WC run on Ti7SiC8 (P3m1) (remark: doubtful: it includes the strain energy of another functional's geometry) finished: E_form = 0.3 eV per atom
SCAN run on Zn3SnO4 (P3m1) finished: directionally averaged hole effective mass (harmonic mean) = 0.887 m0
HSEsol run on ZrS2, two-dimensional crystal finished: calculated Eg (direct) = 2.556 eV
revPBE run on tetragonal TiPbO3 (P4mm) finished: atomic volume = 15 A^3/atom [experimental value: volume 12.67 Å³/atom (158 K, diffraction)]